r²SCAN predicts that Al6Ru5 [Immm, no. 71] has a calculated band gap of 0.00 eV.

HSE06 predicts that ordered Hf1.5Ti0.5O [C2/m, no. 12] has a calculated band gap of 0.00 eV.

MS-PBEl gives HfRh5 [Cmmm, no. 65] a calculated band gap of 0.00 eV.

Experimentally, GaSe (P63mc) has a band gap of 3.0 eV (film, 2 layers, 77 K, scanning tunnelling spectroscopy). HSE06+D3 predicts that δ-gallium monoselenide (+2.4% uniaxial deformation along [1-100]) has a calculated band gap of 1.66 eV.

Measurements on unstrained Li3N (P6/mmm) find a band gap of 2.2 eV (300 K). AM05 predicts that α-trilithium nitride ((0001) biaxial strain, ε = -2%) has a calculated band gap of 1.09 eV.

HSE06 gives AlGaNSb [P2/m, no. 10] a calculated band gap of 0.00 eV.

r²SCAN predicts that Ni2Se3 [R-3, no. 148] (using the V2Se3 cell parameters) has a calculated band gap of 0.00 eV.

As measured, unstrained W (Im-3m) has a band gap of 0 eV (a metal, no gap). HSE06 predicts that W [Im-3m] (-1.5% uniaxial strain along [111]) has a calculated band gap of 0.00 eV.

HISS gives NbRhV4 [F-43m, no. 216] a calculated band gap of 0.00 eV.

BLYP gives Ni5PdSi3 [Amm2, no. 38] a calculated band gap of 0.00 eV.

evGW@r2SCAN gives AgBiCuK4Sb [Cm, no. 8] (+1.5% uniaxial deformation along [001]) a calculated band gap of 1.95 eV.

GW (G0W0@HSE06) predicts that C7H5P [Pc, no. 7] has a calculated band gap of 5.34 eV.

LDA predicts that Mg5SSe5Zn [R3, no. 146] has a calculated band gap of 2.52 eV.

PBEsol gives Pt5LiAg2 [I4/mmm] (+3% biaxial strain in the (001) plane) a calculated band gap of 0.00 eV.

LDA predicts that AgCu2Sn4 [C2/m, no. 12] has a calculated band gap of 0.00 eV.

HSE06+D3(BJ) gives CrS6Ta2 [P-31m, no. 162] a calculated band gap of 0.00 eV.